First-principles data

Crystal	Symmetry	Functional	Remark	Calculated electronic band gap [eV]	experiment
Ba₆La₂Fe₄O₁₅	No. 9	r²SCAN+U	-	2.80	-
AgReO4	I41/a	an optimally tuned hybrid with spin-orbit coupling	-	4.70	-
orthorhombic CuSe	-	r²SCAN	-	0.00	-
NiAs-type BaO	-	HSE06	-	3.81	BaO (phase not stated): band gap = 3.8 eV (123 to 303 K)
LiSrYS₃	No. 62	G0W0 with spin-orbit coupling	-	3.64	-
Mg₂Si	No. 225	r²SCAN	-	0.44	band gap = 0.77 eV (extrapolated to 0 K)
Zn₁₅PtO₁₂S₄	No. 8	r²SCAN	-	1.28	-
DyAgSe₂	No. 109	HSE06	4f levels left out	1.43	-